Computed values

compound	symmetry	system	functional	remark	result	observed
Li2AsTaO6	R3	-	MACE-MPA-0+D3(BJ) (machine-learned potential)	-	elastic stiffness constant C44 28.67 GPa; ν (Hill average) 0.264; longitudinal sound speed in the polycrystalline material 5.177 km s⁻¹; polycrystalline shear wave velocity 2.933 km s⁻¹; Debye temperature Θ_D from the average sound velocity 445.3 K	-
indium vanadate	Cmmm, #65	-	DFT-PBE	-	cell volume per atom 11.6 Å³/atom	InVO4 (Cmcm): volume 13.53 Å³/atom (diffraction)
YAlZrO5	Amm2, #38	under 6 GPa pressure	DFT-HSE06	-	calculated VBM–CBM gap 5.16 eV	-
InGa2Al3N6	P3m1, #156	-1.6% (10-10) biaxial strain	PET-OMat-S+D3(BJ) (machine-learned potential)	-	strain energy per atom 6.827 meV atom⁻¹; ⟨σ_∥⟩ (tension positive) -5.995 GPa	-
PbFCl-type zirconium oxysulfide	-	ε_[110] = -1%, uniaxial	PET-OMAD-S (machine-learned potential)	-	strain energy per atom 1.040 meV atom⁻¹; uniaxial stress (tension positive) -2.561 GPa	-
BaEuSi4As4	P42mc, #105	-	PBE+U	-	cell volume per atom 25.0 Å³/atom	-
Sc2MnS4Cl2	I4/mmm	+1.5% shear strain between [110] and [001]	DFT-PBE	doubtful: the average over energy may be far from the value at the Fermi level itself, and can even change the other way	spin polarization P close to the Fermi level 93.76 %	-
Zr2Rh4AlBi	R-3m, #166	-	PET-OMAD-S (machine-learned potential)	-	cell volume per atom 16.7 Å³/atom	-
Co3Pt3Al2	Fmmm	spins alternating (001) planes	DFT-PBE	-	magnetic moment 0.00 μB per atom	-
Li2BiNbO6	Amm2, #38	ε_[010] = +1.5%, uniaxial	LAK	doubtful	CBM effective mass 0.66 m_0	-
ordered Ge0.25Si0.75	P-4m2, #115	-	GFN1-xTB (tight binding)	-	B_0 81 GPa	-
CoSnSb2	R3m, #160	-	PET-OMat-S (machine-learned potential)	without LO-TO splitting	highest optical phonon frequency at Γ 227 cm^-1	-
Pt4Pd3NiSi8	Pm, #6	+1% (001) biaxial strain	DFT-PBEsol	-	calculated VBM–CBM gap 0.00 eV	-
Al7P2As5	R3m, #160	-	PET-OMAD-S (machine-learned potential)	-	cell volume per atom 22.2 Å³/atom	-
V3Fe3Sn2	P-6m2	+1.5% uniaxial strain along [0001]	DFT-PBE	-	cell volume per atom 14.8 Å³/atom	-
alpha-aluminium sulfide	P61, #169	-1% (0001) biaxial strain	DFT-PBE	-	strain energy per atom 0.817 meV atom⁻¹; ⟨σ_∥⟩ (tension positive) -0.614 GPa	-